{"formula": "RuWO5", "sg": "Amm2", "case": "under biaxial strain of +1.5% in the (010) plane", "xc": "PBEsol", "calculated band gap [eV]": 0.0}
{"formula": "MgScSe2I", "sg": "I-4m2", "xc": "PBEsol", "calculated band gap [eV]": 1.7}
{"formula": "iron(II) telluride", "sg": "F-43m", "xc": "HSE06", "remark": "not the ground state", "calculated band gap [eV]": 0.0}
{"formula": "Bi2Sr2MgCu2O8", "sg": "I4/mmm", "xc": "PBE+D3(BJ)", "calculated band gap [eV]": 0.0}
{"formula": "Hf2ZrTi3H6", "sg": "Pm", "xc": "LDA (VWN)", "calculated band gap [eV]": 0.0}
{"formula": "GaAl3P2Sb2", "sg": "P-4m2", "case": "+3% biaxial strain in the (001) plane, other dimensions held", "xc": "r2SCAN+D3(BJ)", "calculated band gap [eV]": 1.1}
{"formula": "VNbSiN", "sg": "R3m", "case": "at 1.5 GPa", "xc": "r²SCAN", "calculated band gap [eV]": 0.0}
{"formula": "SnGe7", "sg": "Pmm2", "case": "under biaxial strain of +0.8% in the (001) plane", "xc": "r²SCAN", "calculated band gap [eV]": 0.0, "experiment": "SnGe7 (alloy, Fd-3m): band gap = 0.49 eV (film, 4 K, photoluminescence peak)"}
{"formula": "RbCa4AsO3", "sg": "P-6m2", "case": "uniaxial [0001] strain of +1.6%, laterally clamped", "xc": "HSE06@PBE", "calculated band gap [eV]": 2.0}
{"formula": "CdHgSSe", "sg": "R3m", "case": "-4.5% biaxial strain in the (0001) plane", "xc": "vdW-DF-cx", "calculated band gap [eV]": 0.0}
{"formula": "rock-salt lanthanum arsenide", "case": "(001) plane strained biaxially by -3%, remaining dimensions unchanged", "xc": "PBE", "calculated band gap [eV]": 0.0}
{"formula": "Zr5Al2C3", "sg": "R-3m", "case": "under biaxial strain of +1% in the (0001) plane", "xc": "r²SCAN", "calculated band gap [eV]": 0.0}
{"formula": "bismuth scandate", "sg": "P3m1", "xc": "MS2", "calculated band gap [eV]": 1.3}
{"formula": "MgZn3O4", "sg": "P3m1", "case": "under biaxial strain of -2.4% in the (0001) plane", "xc": "PBE0+D3(BJ)", "calculated band gap [eV]": 3.5, "experiment": "Mg0.25Zn0.75O (alloy, wurtzite, P63mc): band gap = 3.8 eV (film, 300 K, optical absorption)"}
{"formula": "BaSr2Hf3O9", "sg": "P4/mmm", "xc": "PBE", "calculated band gap [eV]": 3.8}
{"formula": "BST50", "sg": "Fm-3m", "case": "under biaxial strain of -0.75% in the (001) plane", "xc": "GLLB-SC", "calculated band gap [eV]": 3.8, "experiment": "Ba0.5Sr0.5TiO3 (alloy, Pm-3m): optical gap = 3.05 eV (film, spin-coated at 5500 rpm on Si(100), annealed 850 C, reflectance Tauc plot)"}